First-principles data

| formula | symmetry | system | lab value | theory | remark | result |
|---|---|---|---|---|---|---|
| TiRu2Si | Fm-3m | - | band gap = 0.24 eV (polycrystal) | r2SCAN+rVV10 | doubtful: the gap is so narrow that the bands may be crossed or inverted | calculated VBM–CBM gap 0.1 eV |
| ZrSn3S4Se4 | C2/m | As substituting for S (next to 3 Sn), 1 in 8 | - | r2SCAN+SOC | doubtful: it includes the strain energy of another functional's geometry | ΔE_sub 1.6 eV |
| Ti2ZnAl | P4/mmm | - | - | vdW-DF2 | - | electronic density of states near the Fermi level (within about 0.4 eV) 0.949 states/eV per atom |
| Co4AgAl5 | P4/mmm | - | - | PET-OMat-S (machine-learned potential) | - | mean atomic volume 13 Å^3/atom |
| TiMoW4PtAl | Pm | - | - | MACE-MPA-0 (machine-learned potential) | - | G_Hill 112.2 GPa; Hill Young's modulus EH 296.9 GPa; frequency of the highest optical mode at Γ in the computed cell 331.9 1/cm; energy relative to the composition-weighted average of TiMo5PtAl and TiW5PtAl in their Pmm2 forms 0.707 meV per atom; Poisson's ratio νH in the Hill approximation 0.323; aggregate compressional wave velocity VP 5.422 km/s |
| Zr3W3N4 | C2 | (100) surface, 11.8 Å film | - | HSE12s | - | calculated VBM–CBM gap 0.0 eV |
| ScOsGe (10-10) surface | P-62m | slab thickness = 12.0 Å | - | mBEEF | doubtful: it includes the strain energy of another functional's geometry | surface energy per unit area 2.2 J/m² |
| SrZrGeO5 | C2/c | Va_{Sr}^0 center, 32-site supercell, all Δμ = 0 relative to the elemental phases | - | HSE06 | doubtful: it includes the strain energy of another functional's geometry | E_form 10.4 eV |
| TiPt (110) surface | P4/mmm | slab thickness = 17.7 Å | - | PBEsol | - | electronic density of states near the Fermi level (within about 0.2 eV) 1.175 states/eV per atom |
| ZnCdGa | P4/nmm | - | - | r2SCAN+D3(BJ)-ATM | - | electronic density of states near the Fermi level (within about 0.4 eV) 0.308 states/eV per atom |
| Pd2CuAl3 | P-3m1 | neutral Al vacancy (14-fold site), 36-atom cell | - | PBEsol | - | electronic density of states near the Fermi level (within about 0.4 eV) 0.254 states/eV per atom |
| Au5Sn | R32 | Ni substituting for Sn, 1 in 4 | - | PBEsol | - | electronic density of states near the Fermi level (within about 0.4 eV) 0.416 states/eV per atom |